{"formula": "Mg3ZnSc8Se16", "sg": "P2/m", "xc": "r2SCAN+rVV10", "binding energy of a hydrogen-like donor [meV]": 11.4, "orbital radius of a hydrogen-like donor [Å]": 20.9, "static permittivity that screens a point charge": 30.1}
{"formula": "BeSi2C2", "sg": "No. 156", "xc": "r²SCAN", "net moment [μB per atom]": 0.00}
{"formula": "BaHfN2", "sg": "P4/nmm", "xc": "r2SCAN+rVV10", "energy of formation [eV per atom]": -1.64}
{"formula": "PdTi39N40", "sg": "No. 8", "xc": "r²SCAN", "theoretical band gap [eV]": 0.00}
{"formula": "Nb4SbO8(PO4)3", "sg": "No. 81", "xc": "rev-vdW-DF2", "energy of formation [eV per atom]": -2.40}
{"formula": "MgZn2BeO4", "sg": "I-42m", "xc": "evGW0", "theoretical band gap [eV]": 5.18}
{"formula": "ScMg4NbRh4", "sg": "No. 65", "xc": "r²SCAN", "energy of formation [eV per atom]": -0.60}
{"formula": "CoAlO3", "sg": "R-3", "xc": "r²SCAN", "shear modulus [GPa]": 158, "Young's modulus [GPa]": 396}
{"formula": "orthorhombic ZnSiN2", "sg": "Pna21", "case": "ion: Cu, by: interstitial, directions: 1", "xc": "a search for hops corrected in HSE06 (with a learned potential, which alone relaxed some or all structures)", "migration barrier for interstitial Cu along the easiest path, by HSE06 [eV]": 0.51}
{"formula": "δ-VO(PO4)", "xc": "r²SCAN", "net moment [μB per atom]": 0.00}
{"formula": "ScMnB2", "sg": "No. 62", "xc": "r²SCAN", "net moment [μB per atom]": 0.00}
{"formula": "Li6TiW(O2)8", "sg": "No. 12", "xc": "r²SCAN", "net moment [μB per atom]": 0.07}
{"formula": "Cu2NiAlS4", "sg": "No. 82", "xc": "r²SCAN", "density [g/cm³]": 3.98, "energy above competing phases [meV/atom]": 25, "cohesive energy [eV/atom]": 4.14}
{"formula": "La8Ta6SiTeO32", "sg": "No. 1", "xc": "r2SCANh", "net moment [μB per atom]": 0.00}
{"formula": "ZrPt", "sg": "No. 194", "experiment": "ZrPt (Pm-3m): volume = 18.13 Å³/atom (diffraction)", "xc": "r²SCAN", "volume [Å³ per atom]": 20.6}
{"formula": "Al5Si4C4N5", "sg": "No. 156", "xc": "HSE06", "theoretical least direct gap [eV]": 2.24}